First-principles data

CrTi2MoN4 (chromium titanium molybdenum nitride) (R3m)
functional: DFT (PBEsol)
volume: 9 Å³ per atom

MoCrSb4 (Cm), -1.2% biaxial strain in the (001) plane
functional: DFT (r2SCAN)
longest distance from Cr to its first shell of neighbours: 3.072 Å
strain normal to the (001) plane: 0.782 %

intermetallic Co5Ni (Cmmm)
functional: hybrid DFT (HSE06)
remark: doubtful: it includes the strain energy of another functional's geometry
formation energy: -0.1 eV per atom

TiMoS2Se2 (P3m1), +1.5% strain applied along the [11-20] axis
functional: r2SCAN+D3(BJ)
mean transverse strain: -0.350 %

Ca3PdGa3Ge2 (calcium palladium gallium germanide) (P-62m)
functional: PET-OMAD-S (machine-learned potential)
volume: 20 Å³ per atom

intermetallic TiW8 (I4/mmm)
functional: MACE-MPA-0 (machine-learned potential)
shear modulus (Hill average): 135.9 GPa
Young's modulus (Hill average): 358.9 GPa
elastic constant C11: 535.4 GPa
elastic constant C12: 230.9 GPa
elastic constant C13: 229.5 GPa
elastic constant C33: 550.0 GPa

CoNiCl6 (cobalt nickel chloride) (P-31m)
functional: r2SCAN+rVV10
spin polarisation near the Fermi level: 70.26 %
largest spin moment on one atom: 1.015 μB

Ge2S3H2 (R-3), under 4.5 GPa
functional: HSE06+D3
computed smallest direct gap: 3.329 eV

CoCl2 (cobalt chloride), two-dimensional crystal
functional: DFT (LDA)
work function: 6.1 eV

NbSeSH (R3m), -4.5% strain applied along the [11-20] axis
functional: rVV10
volume: 16 Å³ per atom

Hf3Zr2N4 (hafnium zirconium nitride) (C2/m), +1.2% biaxial strain parallel to (001)
functional: DFT (r2SCAN)
lattice constant a: 10.72 Å
lattice constant b: 3.237 Å
lattice constant c: 7.902 Å
density: 10.79 g/cm³
mean distance to the nearest neighbour: 2.226 Å
shortest distance from N to its first shell of neighbours: 2.198 Å

InGaAsSb (P4/mmm), at 1.5 GPa
functional: DFT (r2SCAN)
lattice constant a: 3.997 Å
lattice constant c: 5.791 Å
density: 6.842 g/cm³
mean distance to the nearest neighbour: 2.826 Å
shortest distance from In to its first shell of neighbours: 2.826 Å
longest distance from In to its first shell of neighbours: 2.895 Å

intermetallic Au3Mg (I4/mmm)
functional: r2SCAN+SOC
volume: 17 Å³ per atom
observed: Au3Mg (Cmcm): volume = 16.92 Å³/atom (diffraction)

alpha-cristobalite GeO2, -1.6% strain applied along the [110] axis
functional: DFT (PBEsol)
computed smallest direct gap: 3.378 eV
observed: unstrained GeO2 (rutile, P42/mnm): band gap = 4.68 eV

Y4CoCuS2 (yttrium cobalt copper sulfide) (Amm2)
functional: DFT (LDA)
density of states within about 0.2 eV of the Fermi level: 0.640 states/eV per atom

CuAgC4N6 (Amm2)
functional: DFT (r2SCAN)
lattice constant a: 31.85 Å
lattice constant b: 3.487 Å
lattice constant c: 5.966 Å
density: 3.042 g/cm³
mean distance to the nearest neighbour: 1.314 Å
shortest distance from Ag to its first shell of neighbours: 2.039 Å

A15 V3Ir
functional: TASK
computed band gap: 0.0 eV
observed: band gap = 0 eV (A15, a metal, no gap)

ordered Ba0.5Sr0.5Sn2 (P2/m)
functional: MACE-MPA-0 (machine-learned potential)
remark: doubtful: it relaxed to a cell whose proportions differ from the given one's by over 8%
volume: 34 Å³ per atom

ordered Ba2CN2BrI0.5Cl0.5 (P1)
functional: DFT (PBEsol)
formation energy: -1.5 eV per atom

ordered PbZnS0.5Se1.5 (R3m)
functional: DFT (PBEsol)
volume: 28 Å³ per atom

Sb2CuCS2 (P3m1)
functional: DFT (LDA)
computed band gap: 0.0 eV

MgSnF6 (magnesium tin fluoride) (P312)
functional: PET-MAD-S 1.6 (machine-learned potential)
shear modulus (Hill average): 39.24 GPa
Young's modulus (Hill average): 94.87 GPa
elastic constant C11: 87.61 GPa
elastic constant C12: 26.71 GPa
elastic constant C13: 37.19 GPa
elastic constant C33: 120.2 GPa

intermetallic Ag5Pt2 (I4/mmm)
functional: DFT (LDA)
computed band gap: 0.0 eV

TiTaNbN3 (P3m1)
functional: AM05
density of states within about 0.2 eV of the Fermi level: 0.441 states/eV per atom

C8H12S4 (P-1), under 1 GPa
functional: HSE06+D3
volume: 10 Å³ per atom

Ca4SSe3 (Cmmm)
functional: hybrid DFT (HSE06)
computed smallest direct gap: 3.075 eV

C14H24Sn2 (C2/m)
functional: r2SCAN+rVV10+SOC
computed band gap: 4.8 eV

CaMgO4 (calcium magnesium oxide) (R-3), P-1 ordering, 50% unlike pairs
functional: LAK
electron effective mass: 1.19 electron masses

Y2Ni2CGe2 (C2/m), under 8 GPa
functional: DFT (r2SCAN)
volume: 15 Å³ per atom

Mn2B (manganese boride) (Fddd), sheared by +2.4% between the [001] and [100] axes
functional: DFT (r2SCAN)
density of states within about 0.4 eV of the Fermi level: 0.933 states/eV per atom
energy relative to the unstrained cell: 2.768 meV/atom
shear stress: 4.304 GPa

Al3Ga3N5As (P3m1)
functional: SevenNet-0 (machine-learned potential)
elastic constant C44: 1.20 GPa
Poisson's ratio (Hill average): 0.377

intermetallic UPb (Pm-3m)
functional: rVV10
remark: without LO-TO splitting
highest zone-center phonon: 99 cm⁻¹